Computed values

At the PET-MAD-S 1.6+D3(BJ) (machine-learned potential) level, RuO4 [I-42m, #121] shows an atomic volume of 15.4 Å^3/atom.
According to GGA-PBEsol, Mg2BaSe3 [Immm, #71] has an atomic volume of 25.8 Å^3/atom.
At the DFT-LDA level, ZnS [R3m, #160] ((0001)-plane biaxial strain: +3%) shows an atomic volume of 19.5 Å^3/atom. In the lab, unstrained ZnS (10-layer polytype, P63mc) shows a volume of 19.76 Å³/atom (diffraction).
According to AM05, YBa2S3 [P-3m1, #164] has an atomic volume of 27.3 Å^3/atom.
At the PBEsol+D3(BJ) level, Al2GaInN4 [P-42m, #111] ((001)-plane biaxial strain: -1%) shows an atomic volume of 11.7 Å^3/atom.
According to r²SCAN, TaNbPt2 [C2/m] (+0.8% biaxial strain in the (001) plane) has an atomic volume of 16.4 Å^3/atom.
According to HSE, BiFrN2 [Fd-3m, #227] has an atomic volume of 26.0 Å^3/atom.
According to GGA-PBEsol, GaInPSb [Pmm2, #25] (uniaxial strain ∥ [100]: +3%) has an atomic volume of 27.1 Å^3/atom.